DFT results

crystal  symmetry  case  experiment  method  mean atomic volume [Å3/atom]
rhombohedral InGaPSb  R3m, rhombohedral  +1.2% axial strain in the [0001] direction  -  PET-OMat-S (machine-learned potential)  28
CaRhGa3  I4mm  -  -  r2SCAN  19
tetragonal BaSrCa2P2O  I4mm, tetragonal  -  -  r2SCAN  25
orthorhombic TaW2Mo  Immm, orthorhombic  -  -  HISS  16
monoclinic AlNb2MoW2  C2/m, monoclinic  -  -  PBEsol  16
monoclinic Y2C3N6  C2/m, monoclinic  +1.2% (001) biaxial strain  -  PBEsol  13
YGa2Ge2  I4/mmm  -  -  r2SCAN+D3(BJ)-ATM  20
cubic TiCu3S4  P-43m, cubic  -  -  PBEsol  19
tetragonal bismuth antimonate (BiSbO4)  I41/a, tetragonal  -  BiSbO4 (C2/c): volume 12.86 Å³/atom (293 K, diffraction)  PET-MAD-S 1.6 (machine-learned potential)  14
tetragonal ZrTi5Zn2In4  I4mm, tetragonal  -  -  BEEF-vdW  19
In7P3AsSb3  R3m  -  -  PET-MAD-S 1.6+D3(BJ) (machine-learned potential)  29
orthorhombic Ca3In2Ge  Cmmm, orthorhombic  -  -  PBEsol  26
GaAl3BAs5  R3m  -2.25% biaxial strain in the (0001) plane  -  r2SCAN  20
tetragonal KLi2PS4  I-42m, tetragonal  -  -  HSE06  22
Y2CuZnAs2O2  P-4m2  +1.6% biaxial strain in the (110) plane  -  MACE-MPA-0 (machine-learned potential)  17
trigonal Hf3VP4  P3m1, trigonal  -  -  SevenNet-l3i5 (machine-learned potential)  17